Simulation summary

Task: estimate the RPBE result for a nanosheet of WSSe (+3% in-plane uniaxial strain perpendicular to the shortest lattice vector, other dimensions fixed).
Answer: computed smallest valence-to-conduction band gap at the same k-point 1.564 eV

Q: What does PBEsol give for orthorhombic InScN2 [Pna21] ([100] axis strained by +2.4%, remaining dimensions unchanged)?
A: The computed smallest valence-to-conduction band gap at the same k-point is 2.063 eV.

Q: What does B3LYP give for cubic LiI (P = 3 GPa)?
A: The computed smallest valence-to-conduction band gap at the same k-point is 6.315 eV.
Measurements on LiI (Fm-3m) at ambient pressure find an optical gap of 5.94 eV (lowest exciton peak).

Task: estimate the GLLB-SC result for AlB7N8 [Cmm2].
Answer: computed smallest valence-to-conduction band gap at the same k-point 7.061 eV

Task: estimate the BLYP result for Ruddlesden-Popper Sr2ZrO4 [I4/mmm].
Answer: computed smallest valence-to-conduction band gap at the same k-point 3.341 eV

Task: estimate the HSE06@PBE result for Al5Ga3N8 [P-4] (-3.6% biaxial strain in the (100) plane, other dimensions held).
Answer: computed smallest valence-to-conduction band gap at the same k-point 4.569 eV

Q: What does PBE0@PBE give for MgHfO3 [R32]?
A: The computed smallest valence-to-conduction band gap at the same k-point is 7.340 eV.

Task: estimate the HSE06@PBE result for a nanosheet of W2Se3S.
Answer: computed smallest valence-to-conduction band gap at the same k-point 2.217 eV

Task: estimate the PBE result for tetragonal ZrOS [I-4m2].
Answer: computed smallest valence-to-conduction band gap at the same k-point 0.774 eV

Q: What does PBEsol0 give for InGa3Al4N8 [Cm]?
A: The computed smallest valence-to-conduction band gap at the same k-point is 4.034 eV.

Q: What does HSE06@PBE give for trigonal Hf2S3Se [P3m1]?
A: The computed smallest valence-to-conduction band gap at the same k-point is 2.290 eV.

Task: estimate the HSE06@PBE result for monoclinic MgHg3Ge2Se8 [C2].
Answer: computed smallest valence-to-conduction band gap at the same k-point 1.235 eV